Co2YP2 (space group I4/mmm, tetragonal) (-0.8% isotropic strain within the (100) plane) was studied in r²SCAN, where its density of states within about 0.2 eV of the Fermi level equals 0.313 states/eV per atom, its spin polarisation near the Fermi level equals 4.51 %, its largest spin moment on one atom equals 0.848 μB, its energy relative to the unstrained cell equals 1.879 meV/atom and its mean in-plane stress, positive in tension equals -2.768 GPa.
Within GGA-PBEsol, GaAuYMg (space group F-43m, cubic) (uniaxially strained by -1% along [110]) (remark: doubtful) is found to have a density of states within about 0.2 eV of the Fermi level of 0.334 states/eV per atom and a mean Fermi velocity of 8.307 10⁵ m/s.
As measured, unstrained SiC (hexagonal, P63mc) has a static permittivity of 10 (300 K). wurtzite SiC (uniaxially strained by -1.5% along [0001]) was studied in GGA-PBEsol, where its static dielectric constant equals 11.
CsVSe3 (space group C2221) was studied in r2SCAN+SOC (remark: doubtful: it includes the strain energy of another functional's geometry), where its formation energy equals -1.0 eV per atom.
A15 V3Ga (space group Pm-3n) (+3% biaxial strain in the (001) plane) was studied in AM05, where its volume equals 14 Å³ per atom.
Within PET-OMat-S (machine-learned potential), Cs2BaMnBr6 (space group P-3m1) is found to have a volume of 44 Å³ per atom.
In the lab, ZrPbO3 (Pbam) at ambient pressure shows a volume of 14.27 Å³/atom (100 K, diffraction). Within r2SCAN+rVV10, ZrPbO3 (space group P21/m, monoclinic) (under an applied pressure of 12 GPa) is found to have a volume of 13 Å³ per atom.
InV2 (space group I4/mmm, tetragonal) (uniaxially strained by +3% along [001]) was studied in TM, where its density of states within about 0.2 eV of the Fermi level equals 0.727 states/eV per atom and its mean Fermi velocity equals 3.425 10⁵ m/s.
HfCs2F6 (space group P-3m1, trigonal) (using the Fr2HfF6 cell parameters) was studied in GGA-PBEsol, where its lowest optical phonon at the zone centre (negative if imaginary) equals 37.21 cm⁻¹, its mean electronic relative permittivity equals 2.272, its long-wavelength refractive index (mean over directions) equals 1.507 and its birefringence (extraordinary less ordinary index) equals -0.025.
Within GGA-PBEsol, Cd3BeTe3Se (space group R3m, rhombohedral) is found to have a lowest optical phonon at the zone centre (negative if imaginary) of 36.03 cm⁻¹.
SnGe3S2Se2 (space group R3m, rhombohedral) (under an applied pressure of 6 GPa) was studied in PET-OMAD-S (machine-learned potential), where its lowest optical phonon at the zone centre (negative if imaginary) equals 60.28 cm⁻¹.
Within HSE, Ga4InSb3Te3 (space group Pmm2, orthorhombic) (remark: doubtful: it includes the strain energy of another functional's geometry) is found to have an energy of mixing from Ga5Sb3Te3 and In5Sb3Te3 in the Pmm2 structure of 11.16 meV/atom.